KAuCl2 (space group R-3m, No. 166) | r2SCAN (remark: doubtful) | hole effective mass (harmonic mean over directions): 2.319 m0
LaGaAsF (space group P4/nmm, No. 129) | optB88-vdW | electronic density of states near the Fermi level (within about 0.2 eV): 0.481 states/eV per atom
CdHg2ZnTe4 (space group P-4m2, No. 115) | LDA | lowest optical phonon frequency at Γ (imaginary shown as negative): 25.17 cm-1
Cd3Zn2SeSTe3 (space group Cm, No. 8) | r2SCAN | average electron effective mass: 0.11 m0
BaZn2AlSn (space group I4mm, No. 107) | vdW-DF-cx | volume per atom: 23.6 Å^3/atom
NbTiB4 (space group P6/mmm, No. 191) | PET-MAD-S 1.6 (machine-learned potential) | volume per atom: 8.9 Å^3/atom
SrCuP (space group P-6m2) | HSE06 | electronic density of states near the Fermi level (within about 0.2 eV): 0.061 states/eV per atom
InGa3N4 (space group Pmm2), at 16 GPa | SOGGA | calculated band gap Eg: 1.16 eV; vs lab value: In0.25Ga0.75N (alloy, wurtzite, P63mc): band gap = 2.71 eV (film, spectroscopic ellipsometry)
A15 V3Sb | HSE06 | formation energy from the elements: -0.36 eV atom⁻¹
SrSnF6 (space group Fm-3m, No. 225) | r2SCAN | average electron effective mass: 0.71 m0
2H-molybdenum(IV) telluride (space group P6_3/mmc, No. 194), +2.25% uniaxial strain along [1-100] | rev-vdW-DF2 | volume per atom: 26.0 Å^3/atom; vs lab value: unstrained MoTe2 (P63/mmc): volume = 24.96 Å³/atom (diffraction)
Li3Ag2HgAt6 (space group P31m), on the lattice of Li3Ag2AuAt6 | r2SCAN | electronic density of states near the Fermi level (within about 0.4 eV): 0.228 states/eV per atom